{"formula": "cesium hexafluorobromate", "sg": "R-3", "case": "-1.5% axial strain in the [0001] direction", "xc": "GW (G₀W₀@PBEsol)", "theoretical direct gap E_g,dir [eV]": 7.072}
{"formula": "2H-tungsten diselenide", "case": "-0.75% isotropic strain within the (0001) plane", "xc": "GW (G₀W₀@PBE)", "theoretical direct gap E_g,dir [eV]": 2.064, "expt.": "unstrained WSe2 (2H, P63/mmc): smallest direct gap = 1.71 eV (77 K, A exciton transition energy, exciton binding not added)"}
{"formula": "aluminum nitride", "sg": "F-43m", "case": "+0.75% axial strain in the [111] direction", "xc": "B3PW91", "theoretical direct gap E_g,dir [eV]": 5.824, "expt.": "AlN (F-43m): smallest direct gap = 5.93 eV (film, spectroscopic ellipsometry)"}
{"formula": "La5AlO9", "sg": "R3", "xc": "HSE", "theoretical direct gap E_g,dir [eV]": 5.512}
{"formula": "In6P5As", "sg": "Cm", "case": "-2% axial strain in the [001] direction", "xc": "HSE06@PBE", "theoretical direct gap E_g,dir [eV]": 1.139}
{"formula": "cesium lithium chromate", "sg": "F-43m", "case": "+3% isotropic strain within the (111) plane", "xc": "AM05", "theoretical direct gap E_g,dir [eV]": 2.804}
{"formula": "beta-quartz silica", "case": "+1.5% axial strain in the [1-100] direction", "xc": "PBE0@PBE", "theoretical direct gap E_g,dir [eV]": 8.503, "expt.": "unstrained SiO2 (P42/mnm): optical gap = 8.75 eV (single crystal, 290 K, optical absorption threshold)"}
{"formula": "CsPbClBr2", "sg": "P4/mmm", "xc": "HSE", "theoretical direct gap E_g,dir [eV]": 2.467, "expt.": "CsPbClBr2 (alloy, Pnma): band gap = 2.59 eV"}
{"formula": "HfZrSn2O8", "sg": "P422", "xc": "GGA-PBE", "theoretical direct gap E_g,dir [eV]": 3.045}
{"formula": "anatase titanium dioxide", "case": "shear strain of +3% between the [100] and [001] directions", "xc": "GW (G₀W₀@PBE)", "theoretical direct gap E_g,dir [eV]": 3.955, "expt.": "unstrained TiO2 (anatase, I41/amd): smallest direct gap = 3.5 eV"}
{"formula": "ZnGaAlO4", "sg": "Imma", "case": "+3% isotropic strain within the (100) plane", "xc": "DFT-LDA", "theoretical direct gap E_g,dir [eV]": 2.842}
{"formula": "GaAlSe3", "sg": "C2/m", "xc": "r²SCAN", "theoretical direct gap E_g,dir [eV]": 0.621}